First-principles data

According to MACE-MPA-0 (machine-learned potential), monoclinic Bi4 I1 O4 P1 (C2/m) has a V/N of 21.4 Å³/atom. At the r²SCAN level, In3As2Sb (Cm) shows a V/N of 30.7 Å³/atom. According to LDA, trigonal ordered In0.5Ga0.5N (P3m1) has a V/N of 13.2 Å³/atom. According to PBE+D3(BJ), monoclinic Ga1 Sb3 Se2 Te4 (Cm) (remark: doubtful: the cells may differ in a second way, such as a distortion that only some of them made, so their differences needn't come from the stated change) has a V/N of 28.1 Å³/atom. At the LDA level, zinc-blende CdTe (F-43m) (-4.5% uniaxial strain along [111]) shows a V/N of 32.9 Å³/atom. In experiments on unstrained CdTe (F-43m), the volume is 34.01 Å³/atom (diffraction). At the revPBE level, rhombohedral Ni1 O3 Sb1 (R-3c) shows a V/N of 11.3 Å³/atom. At the MACE-MPA-0 (machine-learned potential) level, SnGe6Pb (Pm) (-2% biaxial strain in the (100) plane) shows a V/N of 26.2 Å³/atom. According to r²SCAN+rVV10, gray As (R-3m) has a V/N of 21.9 Å³/atom. As measured, it has a volume of 21.52 Å³/atom (299 K, diffraction).